- willemite-II Si$_{3}$N$_{4}$, -1% [111] uniaxial strain: DFT (r2SCAN) volume 9 Å³ per atom; vs lab value: unstrained Si3N4 (P63/m): volume 10.40 Å³/atom (295 K, diffraction)
- ilmenite-type MnSnO$_{3}$, -3% (0001) biaxial strain: rigid-ion Morse (force field) volume 12 Å³ per atom; vs lab value: unstrained MnSnO3 (R-3): volume 12.02 Å³/atom (diffraction)